Simulation summary

compound  symmetry  case  method  remark  result  observed
NiAs2  C2/c  -  LDA  doubtful: the gap is so narrow that the bands may be inverted  m$_{h}$* (harmonic average over directions) 0.476 m0  -
TiSnSe$_{4}$  -  freestanding sheet, ε$_{biax}$ = -0.75% in plane  PET-OMat-S (machine-learned potential)  without LO-TO splitting  highest optical phonon frequency at Γ 272 1/cm  -
MnNi3Al2  P4/mmm  -1.5% uniaxial strain along [100]  LDA  -  total magnetic moment per atom 0.69 μB/atom  -
HfZrGe$_{2}$O$_{8}$  Amm2  -  LDA  doubtful  m$_{h}$* (harmonic average over directions) 1.543 m0  -
LiAgF4  P21/c  -  r²SCAN+D3(BJ)  -  atomic volume 12.6 Å3/atom  -
Ba2SbNbTe6  P-3m1  -  PBEsol  -  atomic volume 33.5 Å3/atom  -
B2 cobalt aluminide  Pm$\bar{3}$m  -  LDA (VWN)  -  mean density of states in a window of roughly ±0.2 eV centred on E$_{F}$ 0.461 states/eV per atom; Fermi velocity averaged over the Fermi surface 3.125 10⁵ m/s  -
Ba$_{2}$Zn$_{3}$As$_{2}$O$_{2}$  I4/mmm  +3% (100) biaxial strain  PBEsol  -  atomic volume 19.4 Å3/atom  -
niobium diphosphide  I4/mmm  -  MACE-MPA-0 (machine-learned potential)  -  c$_{44}$ 69.02 GPa; Poisson's ratio ν$_{H}$ in the Hill approximation 0.305; polycrystalline longitudinal elastic wave velocity v$_{l}$ 7.708 km s⁻¹; speed of sound (shear waves, polycrystal) 4.086 km s⁻¹; Debye characteristic temperature from elastic data 560.3 K  -
PtNiSi$_{2}$  Pmn2$_{1}$  uniaxially strained by +0.5% along [010]  SevenNet-0 (machine-learned potential)  -  E$_{strain}$ 0.099 meV atom⁻¹; stress along the uniaxial loading direction (positive for tension) 0.456 GPa  -
bismuth chromite  R32  -  PBE0  -  calculated energy band gap 2.91 eV  BiCrO3 (monoclinic distorted perovskite, C2/c): band gap = 1.4 eV (powder, soft X-ray emission and absorption)
Na2TaNbO6  R-3  -  PBE  -  ρ 5.668 g/cm³; mean nearest-neighbour (NN) spacing 2.083 Å; length of lattice vector a 5.546 Å; cell length c 13.72 Å; average of the 3 shortest interatomic distances from the Na site 2.441 Å  -
gamma-MoC  P-6m2  at 12 GPa  PET-OMat-S (machine-learned potential)  -  lowest optical phonon frequency at Γ (imaginary shown as negative) 587.5 1/cm  -
CrPtPdNi  Cmmm  -  PBE  -  ρ 12.42 g/cm³; mean nearest-neighbour (NN) spacing 2.598 Å; length of lattice vector a 7.380 Å; cell length b 10.83 Å; cell length c 2.758 Å; average of the 12 shortest interatomic distances from the Cr site 2.674 Å  -
purple plague (AuAl$_{2}$)  Fm$\bar{3}$m  uniaxially strained by +1.6% along [001]  r²SCAN+D3(BJ)  -  mean density of states in a window of roughly ±0.2 eV centred on E$_{F}$ 0.295 states/eV per atom; Fermi velocity averaged over the Fermi surface 11.18 10⁵ m/s  -
ThFe$_{2}$  Fd$\bar{3}$m  -  r²SCAN+rVV10  -  mean density of states in a window of roughly ±0.2 eV centred on E$_{F}$ 1.134 states/eV per atom; spin polarization ratio near the Fermi energy -31.58 %; largest on-site spin moment 2.491 μB  -